Simulation summary

Within r2SCAN+rVV10, SnPbTe₂ [#123] is found to have an incompressibility of 46 GPa.
Al₂Mg₂Se₃S₂ [#164] was studied in r²SCAN, where its incompressibility equals 30 GPa.
Experimentally, InCuS2 (I-42d) has a bulk modulus of 75 GPa. chalcopyrite InCuS₂ was studied in r2SCAN+rVV10, where its incompressibility equals 77 GPa.
As measured, BaF2 (Pnma) has a bulk modulus of 51 GPa (PbCl2 type). Within r²SCAN, orthorhombic BaF2 [Pnma] is found to have an incompressibility of 61 GPa.